| Compound | Space group | Case | experiment | Method | Result |
|---|---|---|---|---|---|
| chalcopyrite CuAlSe2 | - | based on the r2SCAN crystal structure | band gap 2.67 eV (direct) | HSE06 with spin-orbit coupling | computed minimum direct energy gap 2.24 eV |
| MgCu2-type CaAl2 | - | - | volume 21.49 Å³/atom (diffraction) | r²SCAN | atomic volume 21.1 A^3/atom |
| Ca2MgSi2O7 | P-421m | - | optical gap 7.0 eV (roughly, between 10 K and room temperature, from the excitation spectra of Eu²⁺) | HSEsol | computed electronic band gap 6.24 eV |
| CsCl-type ScPt | - | - | volume 17.48 Å³/atom (diffraction) | rev-vdW-DF2 | atomic volume 17.6 A^3/atom |
| Pb3Bi(PO4)3 | Cc | - | - | BEEF-vdW | unit-cell parameter a 10.626 angstrom; unit-cell edge length b 15.005 angstrom; c-axis lattice parameter 9.186 angstrom; β 125.25 ° |
| NaSb | P21/c | - | volume 29.80 Å³/atom (diffraction) | r²SCAN-L | atomic volume 29.0 A^3/atom |
| CsCl-type CsI | Pm-3m | - | volume 47.62 Å³/atom (diffraction) | r²SCAN0 | atomic volume 49.0 A^3/atom |
| Li2GeO3 | Cmc21 | - | - | BLYP | formation enthalpy -2.06 eV atom⁻¹ |
| Ba(N3)2 | P21/m | - | a = 5.448, b = 4.399, c = 9.613 Å (single crystal, single-crystal X-ray diffraction, on the paper's own axes) | LDA | unit-cell parameter a 5.348 angstrom; unit-cell edge length b 4.243 angstrom; c-axis lattice parameter 9.349 angstrom; β 99.42 ° |
| α-Zr | P63/mmc | - | C33 164.8 GPa (single crystal, ultrasonic), C44 32 GPa (single crystal, ultrasonic), C66 43.2 GPa (α, single crystal, 73 K) | OFR2 | c33 174 GPa; c44 35.2 GPa; c66 42.4 GPa |
| perovskite GdScO3 | - | - | - | r²SCAN+D3 | formation enthalpy -3.85 eV atom⁻¹ |
| AgVO2(IO3)2 | Pccn | - | - | r²SCAN+rVV10 | unit-cell parameter a 10.666 angstrom; unit-cell edge length b 17.153 angstrom; c-axis lattice parameter 14.080 angstrom |